Calculated properties

W₃Ti (space group P2/m, monoclinic), under uniaxial strain of +1.5% in the [001] direction; LDA; longest Ti bond length in the first coordination shell 2.719 Å; average transverse strain -0.511 %
TiSeTe (space group R3m), on the lattice of MoSeTe; PBE+D3(BJ); average distance from each atom to its closest neighbor 2.594 Å; average Ti-site bond length (6 nearest neighbors) 2.640 Å
ordered AlTe₀.₂₅Se₀.₂₅S₀.₅ (space group P3m1, trigonal); GW (G₀W₀@PBE); calculated E_gap 1.42 eV
Ga2SeS, sheet; PBE+D3 (remark: doubtful); ionisation energy 6.04 eV
Sr2InTaO6 (space group C2/m); LDA (remark: doubtful: it includes the strain energy of another functional's geometry); E_f -3.06 eV atom⁻¹
orthorhombic tridymite (SiO2) (space group C2221), +1.12% shear strain between [001] and [010]; GGA-PBE; average distance from each atom to its closest neighbor 1.631 Å; d_min(O–first shell) 1.625 Å; longest O bond length in the first coordination shell 1.638 Å
Mn₃CdTe₄ (space group P3̄m1, trigonal), under uniaxial strain of +2% in the [112̄0] direction; GGA-PBE (remark: not the ground state); average transverse strain -0.729 %
SbVS₄ (space group P6̄m2, hexagonal), ferromagnetic configuration; PBE+D3(BJ); E_f -0.42 eV atom⁻¹
scandium oxysulfide (space group P6₃/mmc, hexagonal), under uniaxial strain of +0.5% in the [11̄00] direction; PET-OMAD-S (machine-learned potential); atomic volume 13.3 Å³ per atom [lab value: unstrained Sc2O2S (P63/mmc): volume 13.43 Å³/atom (diffraction)]
Sc2Mn2N3Cl3 (space group P-6m2); RPBE; density of states within about 0.2 eV of the Fermi energy 0.168 states/eV per atom; spin polarization near E_F 65.42 %; largest on-site spin moment 3.997 Bohr magnetons
Fe₄TiLaSi₄ (space group C2/m, monoclinic); PET-OMat-S (machine-learned potential); atomic volume 14.6 Å³ per atom
Cu3PdN (space group Pm-3m), -1.5% biaxial strain in the (110) plane; GGA-PBE; atomic volume 11.6 Å³ per atom